Calculated properties

In6N2P2SbAs [P1] | DFT-PBEsol (remark: without LO-TO splitting) | top optical phonon: 504 cm⁻¹
solid hydrogen peroxide (HO), pressurized to 8 GPa | rVV10 (remark: without LO-TO splitting) | top optical phonon: 3087 cm⁻¹
ordered Mg0.2Hg0.8O [I4/m] | DFT-r2SCAN (remark: without LO-TO splitting) | top optical phonon: 395 cm⁻¹
AuCd5 [P-62m] | DFT-HSE06 (remark: without LO-TO splitting) | top optical phonon: 150 cm⁻¹
MgPbZnSe3 [P3m1] | BLYP (remark: without LO-TO splitting) | top optical phonon: 264 cm⁻¹
elpasolite Cs2AgBiCl6, -2.4% biaxial strain in (001), no Poisson relaxation | r2SCAN+D3(BJ)-ATM (remark: without LO-TO splitting) | top optical phonon: 306 cm⁻¹ [expt.: unstrained Cs2AgBiCl6 (Fm-3m): highest zone-centre phonon 280 cm⁻¹ (single crystal, Raman spectroscopy at 532 nm)]
MnFe2 [Cmcm], +2.4% biaxial strain in the (100) plane, other dimensions held | PET-OMat-S (machine-learned potential) (remark: without LO-TO splitting) | top optical phonon: 249 cm⁻¹
ScZrRuCu [P4mm] | DFT-PBEsol (remark: without LO-TO splitting) | top optical phonon: 279 cm⁻¹
MgSc2Te4 [R-3m] | BEEF-vdW (remark: without LO-TO splitting) | top optical phonon: 248 cm⁻¹
ordered PbS0.4Se0.4Te0.2 [R3m], under uniaxial strain of -1% in the [0001] direction | MACE-MPA-0 (machine-learned potential) (remark: without LO-TO splitting) | top optical phonon: 231 cm⁻¹
ZrTeS4 [P2/m], [100], [010] shear strain component = +3.6% | PET-OMat-S+D3(BJ) (machine-learned potential) (remark: without LO-TO splitting) | top optical phonon: 312 cm⁻¹
ordered Mg0.5Hg0.5PbAs1.5P0.5 [P1], keeping the MgHgSn2As3P lattice | PET-OMAD-S+D3(BJ) (machine-learned potential) (remark: without LO-TO splitting) | top optical phonon: 381 cm⁻¹
Zr6Ga2Al [P-62m] | DFT-PBEsol (remark: without LO-TO splitting) | top optical phonon: 363 cm⁻¹
IrRhCuGa [F-43m] | PET-OMAD-S (machine-learned potential) (remark: without LO-TO splitting) | top optical phonon: 226 cm⁻¹
LaNiBi [P6_3/mmc], keeping the LaNiSb lattice | DFT-PBEsol (remark: without LO-TO splitting) | top optical phonon: 228 cm⁻¹
YRuIrSi2 [I-4m2] | PET-OMat-S (machine-learned potential) (remark: without LO-TO splitting) | top optical phonon: 445 cm⁻¹